Calculated properties

With DFT-PBE, we obtain for NbWMo2Ge8 (niobium tungsten molybdenum germanide) (Pmmm) an average volume per atom of 15.9 Å3/atom.

Calculations on In3ScO6 (indium scandium oxide) (R32) with SevenNet-0 (machine-learned potential) yield an average volume per atom of 13.0 Å3/atom.

Calculations on Al2AsGaP2 (P3m1) with TPSS yield an average volume per atom of 21.5 Å3/atom.

Calculations on Mg5HgO6 (magnesium mercury oxide) (C2/m) with SevenNet-0 (machine-learned potential) yield an average volume per atom of 10.6 Å3/atom.

With PET-OMAD-S (machine-learned potential), we obtain for KNaCl2 (potassium sodium chloride) (R-3m) an average volume per atom of 26.0 Å3/atom.

Calculations on HfZrSe4 (hafnium zirconium selenide) (I-4m2) with DFT-PBE yield an average volume per atom of 26.7 Å3/atom.

With DFT-PBEsol, we obtain for Ga3AlN2P2 (P3m1) an average volume per atom of 15.5 Å3/atom.

Calculations on GePdPt3Si3 (Pm) with PET-MAD-S 1.6 (machine-learned potential) yield an average volume per atom of 15.4 Å3/atom.

Calculations on rhombohedral Ba2BiO6Ta with DFT-PBEsol yield an average volume per atom of 15.6 Å3/atom.

With GFN1-xTB (tight binding), we obtain for C7GeSi6Sn2 (P3m1) (+0.8% biaxial strain parallel to (0001)) an average volume per atom of 13.0 Å3/atom.

With PET-MAD-S 1.6 (machine-learned potential), we obtain for InGa4Al3Sb8 (indium gallium aluminum antimonide) (R3m) (+2.4% biaxial strain parallel to (10-10)) an average volume per atom of 30.9 Å3/atom.

With DFT-r2SCAN, we obtain for stannite-type Cu2GeTe4Zn an average volume per atom of 27.2 Å3/atom.

Calculations on WMo intermetallic (Cmme) with DFT-r2SCAN yield an average volume per atom of 15.8 Å3/atom.

Calculations on Bi4GeTe7 (P-3m1) with rVV10 yield an average volume per atom of 34.8 Å3/atom.

Calculations on Li4TeSeO8 (Amm2) (+3% biaxial strain in the (001) plane) with MACE-MPA-0+D3(BJ) (machine-learned potential) yield an average volume per atom of 11.8 Å3/atom.

With DFT-PBE, we obtain for BaPtGe (barium platinum germanide) (P213) an average volume per atom of 27.2 Å3/atom. When BaPtGe (P213) is measured, the volume is 25.59 Å³/atom (diffraction).

Calculations on In4ScAlN6 (indium scandium aluminum nitride) (P3m1) with DFT (LDA) yield an average volume per atom of 14.2 Å3/atom.

With PET-OMat-S (machine-learned potential), we obtain for chalcopyrite-type P2SnZn an average volume per atom of 23.2 Å3/atom.

Calculations on Au2TeO3 (Pma2) with rev-vdW-DF2 yield an average volume per atom of 17.0 Å3/atom.

With DFT-PBE, we obtain for TaNbC2 (R-3m) an average volume per atom of 11.2 Å3/atom.

With PET-MAD-S 1.6 (machine-learned potential), we obtain for MgZnTe2 (P-4m2) (+2% biaxial strain in the (001) plane) an average volume per atom of 31.5 Å3/atom.

With GFN1-xTB (tight binding), we obtain for B5GaN4P2 (Cm) (under an applied pressure of 0.5 GPa) an average volume per atom of 12.2 Å3/atom.

With DFT-PBEsol, we obtain for LiH (lithium hydride) (Fm-3m) (-1.6% axial strain in the [111] direction) an average volume per atom of 7.7 Å3/atom. Experimentally, unstrained LiH (Fm-3m) has a volume of 8.16 Å³/atom (diffraction).

Calculations on IPPd2Sb2 (P21) with vdW-DF yield an average volume per atom of 24.8 Å3/atom.